Computed values

ordered PbSe<sub>0.25</sub>S<sub>0.75</sub> in Pm-3m by PBE0 (remark: doubtful: it includes the strain energy of another functional's geometry) → energy of mixing from PbS and PbSe in the Fm-3m structure 9.350 meV/atom
Sb2S3 in C2/m, sheet, 1 layer by PBE+D3(BJ) → electron affinity 4.7 eV
orthorhombic zinc silicon nitride, (100)-oriented surface, 10.5 Å thick by HSE06@PBE → computed smallest direct gap 3.482 eV
β-GaCo by DFT (PBE) → volume 12 Å³ per atom [observed: volume 11.98 Å³/atom (diffraction)]
SnHfCdCuO6 in R3 by r2SCAN+rVV10 → density of states within about 0.4 eV of the Fermi level 0.245 states/eV per atom, spin polarisation near the Fermi level -99.90 %, largest spin moment on one atom 0.671 μB
MoW<sub>2</sub>Nb<sub>3</sub> in P3m1, (11-20)-oriented surface, 9.1 Å thick by DFT (PBE) → surface energy 2.6 J/m²
indium disilicate in C2/m by HSE06@PBE → computed smallest direct gap 4.768 eV
ordered Hf<sub>0.75</sub>Zr<sub>0.25</sub>S<sub>2</sub> in P2/m, sheet, 1 monolayer by HSE06@PBE → computed band gap 2.1 eV
ordered CuCl<sub>0.5</sub>Br<sub>0.5</sub> in P4<sub>2</sub>cm, Ag substitutional on Cu, substituted fraction x = 1/16 by vdW-DF-cx (remark: doubtful: it includes the strain energy of another functional's geometry) → substitution energy 0.0 eV
AuK<sub>2</sub>P in Cmcm by PET-MAD-S 1.6+D3(BJ) (machine-learned potential) → volume 27 Å³ per atom [observed: volume 27.90 Å³/atom (diffraction)]
LaGd3Pt4Bi4 in P-43m by DFT (r2SCAN) → volume 26 Å³ per atom
AlN in F-43m, (110) surface, 6.2 Å film by PET-OMat-S (machine-learned potential) → surface energy 2.3 J/m²